According to r2SCAN+rVV10, Ir3TeBr7 (R3m) has a crystal density of 7.21 g cm⁻³, an E_compound − E_competing phases of 30 meV/atom and an E_coh of 3.59 eV atom⁻¹.
According to r²SCAN, Pd3Cu2PbAgO8 (No. 12) has an atomic volume of 14 Å³ per atom.
At the r2SCAN+U level, SnNiCu2O4 (No. 10) shows a maximum local magnetic moment of 1.69 μ_B, a J_s of 0.00 T and a ferromagnetic stabilization energy relative to the lowest competing magnetic order of -4 meV per magnetic atom.
According to r2SCAN+U, VPb3O5 (No. 63) has a calculated minimum direct band gap of 1.69 eV.
At the r²SCAN level, TcPbO3 (No. 167) shows an atomic volume of 13 Å³ per atom.
According to r2SCAN+U, CoMgF6 (No. 14) has a ΔH_f of -2.5 eV atom⁻¹.
According to r²SCAN, HfSn2 (P6222) has a bulk modulus of 102 GPa.
According to r²SCAN, FeHfSb (No. 216) has a maximum local magnetic moment of 1.52 μ_B, a J_s of 0.20 T, an absolute value of the spin polarization at E_F of 100 % and a ferromagnetic stabilization energy relative to the lowest competing magnetic order of 18 meV per magnetic atom.
According to r2SCAN+D4, LiIrH8 (I-4) has a ΔH_f of -0.1 eV atom⁻¹.
At the r²SCAN level, BaCsF3 (No. 148) shows a crystal density of 4.14 g cm⁻³, an E_compound − E_competing phases of 79 meV/atom and an E_coh of 4.65 eV atom⁻¹.
According to PET-MAD, anharmonic (SCPH), on a structure that the potential relaxed and DFT didn't, KB2F7 (No. 29) (temperature: 300) has a minimum static SCPH frequency in the supercell at 300 K with a machine-learning interatomic potential of -18 cm^-1, a static-limit frequency of the lowest-lying mode that doubles the unit cell, from SCPH at 300 K with a machine-learned force field of -18 cm^-1, a static frequency of the lowest-lying zone-centre optic mode, provided it is polar, at 300 K by SCPH with a machine-learning interatomic potential of -18 cm^-1, a lattice anharmonicity σ for thermal plus zero-point displacements at 300 K by SCPH with a machine-learning force field of 0.34 and a MLIP-based SCPH anharmonicity σ at T = 300 K excluding zero-point fluctuations of 0.40.
At the r²SCAN level, TaTiBa2O6 (No. 225) shows a crystal density of 7.48 g cm⁻³, an E_coh of 6.70 eV atom⁻¹ and an electronic DOS g(E_F) of 0.25 per eV per atom.
According to r²SCAN, Mg2VMoO6 (R3) has a calculated electronic band gap of 0.6 eV.
According to PBEsol+DMFT at 600 K, Cr2SeS2 (No. 15) (double counting: following, kelvin: 600) has a magnetic-ion contribution to the states at the poorer edge of that gap of 32 %.
At the HSE06 level, Mo3CuSe4 (No. 2) shows a calculated electronic band gap of 0.0 eV.
In the lab, Mg2Cs3Cl7 (I4/mmm) shows a volume of 27.95 Å³/atom (diffraction). At the HSE06 level, Mg2Cs3Cl7 (No. 139) shows an atomic volume of 30 Å³ per atom.